compound; symmetry; case; method; average volume per atom [Å³ per atom]; experimental value
AgNiAsCl; R3m; +1.5% biaxial strain in the (0001) plane; PET-MAD-S 1.6 (machine-learned potential); 18.5; -
cementite (Fe3C); #62; -; PBEsol; 9.0; volume = 9.69 Å³/atom (260 K, diffraction)
thortveitite (Sc2Si2O7); #12; +1% biaxial strain in the (001) plane; PBE; 11.9; unstrained Sc2Si2O7 (C2/m): volume = 11.47 Å³/atom (diffraction)
Si2CGe; #6; at 3 GPa; PW91; 15.6; -
Ti2CSn MAX phase; #194; -0.8% biaxial strain in the (0001) plane; PBEsol; 14.4; -
β′-ZnAg; #221; -; PET-OMat-S (machine-learned potential); 16.1; volume = 15.72 Å³/atom (diffraction)
AlGa2As3; #8; -; PBE; 23.7; -
chalcopyrite SnCdAs2; #122; -; PBE+D3(BJ); 28.6; -
WGe; P-6m2; -; PBE; 16.1; -
Nb3AsP2; #44; -1% uniaxial strain along [100]; PET-OMat-S (machine-learned potential); 16.7; -
Ge3Sn; P-3m1; -; r2SCAN+rVV10; 25.6; -
InP; Pa-3; -; GFN1-xTB (tight binding); 23.9; InP (F-43m): volume = 25.27 Å³/atom (diffraction)
AlIn2Sb2As; #156; -; PBEsol; 30.6; -
Al2GaInSe6; #164; -1.5% biaxial strain in the (10-10) plane; PBE+D3(BJ); 23.2; -
GeBiGaS4; R3m; -; rev-vdW-DF2; 21.8; -
TaSi2; #139; -; PBE; 14.8; TaSi2 (P6422): volume = 14.47 Å³/atom (diffraction)